r2SCAN gives CuSnBi (space group P63mc) (under an applied pressure of 4 GPa) (remark: doubtful: two programs disagree under PBEsol) a c of 8.930 Å and a distance from copper to the furthest atom in its first coordination sphere of 3.149 Å.

vdW-DF-cx predicts that NaN3 (space group I4/mcm) has a stiffness matrix element C13 of 4.99 GPa, a stiffness matrix element C33 of 53.44 GPa, a stiffness matrix element C44 of 8.95 GPa, a polycrystalline Poisson's ratio ν (Hill average) of 0.261, a polycrystalline longitudinal sound velocity of 5.130 km s⁻¹ and a transverse wave speed cT in a polycrystalline solid of 2.918 km s⁻¹.

PET-OMat-S (machine-learned potential) predicts that Ti4Co2Al5Ga (space group I4/mmm) has an atomic volume of 15 Å³/atom.

r2SCAN+D3(BJ) predicts that ZrS3 (space group P21/m) (-3% [010] uniaxial strain) (remark: without LO-TO splitting) has a highest optical phonon frequency at Γ of 540 1/cm. When unstrained ZrS3 (P21/m) is measured, the highest zone-centre phonon is 529 cm⁻¹ (298 K, Ag mode, Raman).

r2SCAN+D3(BJ) gives NbMoS3Se (space group P3m1) (+0.75% [11-20] uniaxial strain) a unit-cell edge length a of 3.286 Å, a c of 12.35 Å, a density ρ of 5.208 g/cm³, a ⟨dNN⟩ of 2.455 Å, a shortest bond length from Se to its first coordination sphere of 2.527 Å and a distance from selenium to the furthest atom in its first coordination sphere of 2.534 Å.

HSE06 predicts that BaCuZnAl (space group R3m) has a calculated bandgap of 0.0 eV.

LDA predicts that Pb3Sn2S4Se (space group R3m) (-1.6% biaxial strain in the (0001) plane) has a ΔE vs. the undeformed cell of 3.593 meV/atom and a half-trace of the in-plane stress tensor (compression negative) of -1.442 GPa.

PBEsol+DMFT predicts that Nb4CN3 (space group Cmm2) has a max. long-lived d moment (PM state) of 0.094 μ_B, a maximum instantaneous local moment of a d shell of 1.607 μ_B and an effective mass enhancement of 1.081.

LAK gives In3AsSb2 (space group I-4m2) (remark: doubtful: it includes the strain energy of another functional's geometry) a heat of formation of -0.3 eV/atom.

PBEsol gives La2AsO2 (space group I4/mmm) a heat of formation of -2.7 eV/atom.

AM05 predicts that Ti5Ga (space group Cmmm) has a density of states within about 0.2 eV of the Fermi energy of 1.254 states/eV per atom.

HSE06 predicts that NaAlPo2 (space group I4/mcm) has a calculated bandgap of 1.4 eV.

r2SCAN+D3(BJ) gives ordered Hf0.25Zr0.75S2 (space group Pm) a heat of formation of -1.9 eV/atom.

WC gives delafossite AgInO2 (space group R-3m) (-3% [11-20] uniaxial strain) a lowest optical phonon frequency at Γ (imaginary shown as negative) of 71.05 1/cm.

PBEsol gives Ga4P3N (space group Cm) an atomic volume of 18 Å³/atom.

r2SCAN+D3(BJ)-ATM gives cubic BP (+2% [110] uniaxial strain) an atomic volume of 12 Å³/atom. Experimentally, unstrained BP (F-43m) has a volume of 11.77 Å³/atom (diffraction).